SrZn2As2 in P-3m1 by PBEsol → volume 21.8 Å3/atom
TaNbAsBi in Pc by PET-OMAD-S (machine-learned potential) → volume 19.8 Å3/atom
NbFe5 in F-43m, pressure: 6 GPa by PBEsol → volume 11.6 Å3/atom
Cd2MgSTe2 in Imm2 by r2SCAN → volume 30.8 Å3/atom
Pb4PtS4Se in R-3m by rev-vdW-DF2 → volume 25.3 Å3/atom
MgZr3N in Pmmm by HSE06 → volume 19.0 Å3/atom
Bi2Sb4O8S in P-1 by SevenNet-0 (machine-learned potential) → volume 20.2 Å3/atom
1T-HfSe2 in P-3m1, +1.6% uniaxial strain along [1-100] by vdW-DF3-opt1 → volume 24.7 Å3/atom
Ti5Mo in Cmmm by r2SCAN → volume 16.9 Å3/atom
LiRhSe2 in R-3m by PET-OMAD-S (machine-learned potential) → volume 17.7 Å3/atom
TaVMoS6 in P3m1 by r2SCAN+D3(BJ) (remark: doubtful) → volume 18.2 Å3/atom
VNb2C2 in R-3m by vdW-DF-cx → volume 11.8 Å3/atom
Sr3VPO8 in R3m, pressure: 10 GPa by PBE0 → volume 12.3 Å3/atom
HgZn7S6Te2 in P3m1, under biaxial strain of +2% in the (0001) plane by PET-OMat-S+D3(BJ) (machine-learned potential) → volume 22.9 Å3/atom
Mg2Ga in P63/mmc by PET-MAD-S 1.6 (machine-learned potential) → volume 20.3 Å3/atom; vs observed: Mg2Ga (P-62c): volume 20.15 Å³/atom (diffraction)
ordered Zn0.5Cd0.5Se in P4/mmm by HSE06 → volume 21.2 Å3/atom